With DFT-PBE, we obtain for rock-salt HfN (Fm-3m) a bulk modulus of 266 GPa. When it is measured, the bulk modulus is 260 GPa.
With DFT-PBE, we obtain for Ti₂BiLaO₆ (R32) (external pressure of 7.5 GPa) a density of states within about 0.2 eV of the Fermi level of 0.377 states/eV per atom.
With DFT-PBE, we obtain for full-Heusler MnCo₂Ge a formation energy of -0.23 eV per atom. When it is measured, the formation enthalpy is -0.328 eV per atom (give or take 0.031, at 298 K, by direct synthesis calorimetry).
Calculations on Ga7P5As2 (R3m) with SevenNet-0 (machine-learned potential) (remark: without LO-TO splitting) yield a highest zone-center phonon of 341 cm⁻¹.